Computed values

## orthorhombic BaPbZrHfO6 (No. 25)
r2SCAN meta-GGA results
average electron effective mass: 0.59 mₑ

## tetragonal CsLiZnF4 (No. 123), at 2 GPa
mBJ results
average electron effective mass: 0.67 mₑ

## cubic ordered Zn0.25Cd0.75Se (No. 215)
DFT (PBE) results
average electron effective mass: 0.06 mₑ

## SrPbZr2O6 (I-42m), +3% uniaxial strain along [100]
DFT (PBEsol) results
average electron effective mass: 0.46 mₑ

## monoclinic YScInN3 (No. 12), at 4 GPa
GLLB-SC results
average electron effective mass: 0.50 mₑ

## Sn2WSiO8 (R3m), at 0.5 GPa
DFT (PBEsol) results
average electron effective mass: 0.67 mₑ

## monoclinic CaZrO3 (No. 8), -2.4% biaxial strain in the (010) plane, other dimensions held
DFT (PBE) results
average electron effective mass: 1.18 mₑ

## rhombohedral ordered Sn0.2Si0.8C (No. 160), +1.5% uniaxial strain along [11-20]
DFT (PBEsol) results
average electron effective mass: 0.37 mₑ

## MgHg3Sn2Se8 (C2)
GLLB-SC results
average electron effective mass: 0.11 mₑ

## orthorhombic TiGeO4 (No. 47), -2% uniaxial strain along [100]
WC results
average electron effective mass: 0.50 mₑ

## LiZnN (P-43m)
AM05 results
average electron effective mass: 0.18 mₑ

## hexagonal ZnSe, +3% biaxial strain in the (0001) plane
WC results
average electron effective mass: 0.07 mₑ
lab value: unstrained ZnSe (F-43m): electron mass = 0.17 m_e